Simulation summary

With optB88-vdW, we obtain for AuTlSb in Pna2₁, no. 33 (remark: doubtful: it includes the strain energy of another functional's geometry) a formation energy of -0.08 eV per atom.
Calculations on the point defect V_Y× (14-fold site) in Y₃NbRu₄ in P4/mmm, no. 123 (simulation box of 32 atoms) with DFT-PBEsol yield a density of states within about 0.4 eV of the Fermi level of 0.721 states/eV per atom.
With DFT-HSE06, we obtain for the Ca₅Pd₄Ag(110) surface in P4/mmm, no. 123 (5.0 Å slab) a density of states within about 0.2 eV of the Fermi level of 0.331 states/eV per atom.
Calculations on the (010) surface of Cu7Zn2Ga2 in Imm2 (10.8 Å film) with MACE-MPA-0 (machine-learned potential) yield a surface energy of 1.10 J/m².
Calculations on a neutral B interstitial in Hf6PtIn2 in P-62m (27-atom cell) with vdW-DF3-opt1 yield a density of states within about 0.4 eV of the Fermi level of 0.862 states/eV per atom.
Calculations on As2Te3 in C2/m with HISS yield a calculated band gap of 0.48 eV. In experiments on As2Te3 (monoclinic, C2/m), the band gap is 1.0 eV (0 K).
Calculations on the PdCu₃(0001) surface in P6₃/mmc, no. 194 (8.4 Å slab) with BEEF-vdW yield a work function of 4.99 eV.
With DFT-HSE06, we obtain for the SrMgAgSn₂(100) surface in I-4m2, no. 119 (11.5 Å slab) a density of states within about 0.2 eV of the Fermi level of 0.261 states/eV per atom.
With r²SCAN+D3(BJ), we obtain for the point defect V_O× (next to 1 Hf and 2 Ti) in Hf₂TiGeO₈ in Pmmm, no. 47 (simulation box of 36 atoms) (remark: doubtful: the moment doesn't fit the electron count, so bands are partly filled on this k-mesh) a net spin moment of the cell of 0.777 μB and a largest spin moment on one atom of 0.429 μB.
With r²SCAN-L, we obtain for the point defect Oᵢ× in K₃TiNb₂O₉ in P-3m1, no. 164 (simulation box of 30 atoms) a density of states within about 0.4 eV of the Fermi level of 0.001 states/eV per atom.
Calculations on the point defect Nᵢ× in HfNb₂WN₄ in P-6m2, no. 187 (simulation box of 32 atoms) with AM05 yield a density of states within about 0.4 eV of the Fermi level of 0.312 states/eV per atom.
Calculations on Cs₂Fe₄SbP₃ in Amm2, no. 38 with DFT-PBEsol yield a mean distance from Sb to its 4 nearest neighbours of 2.470 Å.
Calculations on Sc4Ga2O in I4/mmm with DFT-PBEsol (remark: without LO-TO splitting) yield a highest zone-center phonon frequency of 571 cm⁻¹.
With DFT-HSE06, we obtain for the point defect Y_Pb in galena (PbS) (substituted fraction x = 1/16) a calculated widest gap near the Fermi level of 0.852 eV and a calculated gap between filled and empty levels of 0.000 eV. In the lab, undoped PbS (Fm-3m) shows a band gap of 0.41 eV (powder, diffuse reflectance).
With DFT-r2SCAN, we obtain for the (110) surface of RuOsTe4 in P2/m (9.6 Å film) a mean distance to the nearest neighbour of 2.571 Å, a distance between the film's outermost nuclei of 7.743 Å and a shortest distance between two atoms of 2.511 Å.
Calculations on BaSr3Rh4Co4Sn8 in I4mm with HISS yield a density of states within about 0.4 eV of the Fermi level of 0.462 states/eV per atom.
With DFT-r2SCAN, we obtain for the point defect V_Ga× (site 2 of 4) in Ga₄Al₂P₃Sb₃ in P3m1, no. 156 (simulation box of 36 atoms) (remark: doubtful: the moment doesn't fit the electron count, so bands are partly filled on this k-mesh) a calculated gap between filled and empty levels of 0.000 eV.
Calculations on the InAl₃N₂As₂(11-20) surface in P3m1, no. 156 (5.5 Å slab) with HSE12s yield a calculated smallest direct gap of 1.429 eV.
Calculations on the point defect P_N (site 2 of 8) in InAl₇N₈ in Pm, no. 6 (substituted fraction x = 1/16) with DFT-HSE06 yield a calculated widest gap near the Fermi level of 3.092 eV and a calculated gap between filled and empty levels of 3.092 eV.
Calculations on the (100) surface of NbWB in Cmcm (9.7 Å film) with DFT-r2SCAN yield a surface energy of 4.13 J/m².
With DFT-PBEsol, we obtain for the Na₂UO₃(010) surface in C2/m, no. 12 (15.3 Å slab) a largest spin moment on one atom of 1.526 μB.
With DFT-PBEsol, we obtain for RhNiSi₂Ge₂ in Cm, no. 8 a density of states within about 0.4 eV of the Fermi level of 0.304 states/eV per atom and an energy of mixing from RhNiSi4 and RhNiGe4 in the R-3m structure of 33.02 meV/atom.
With DFT (LDA), we obtain for the point defect V_As× (next to 2 Ga and 2 In) in In₂Ga₂AlAs₅ in I-4m2, no. 119 (simulation box of 30 atoms) a calculated widest gap near the Fermi level of 0.319 eV and a calculated gap between filled and empty levels of 0.000 eV.
Calculations on the InNiF₆(10-10) surface in R-3, no. 148 (5.8 Å slab) with DFT-r2SCAN yield a net magnetic moment of 0.25 μB per atom.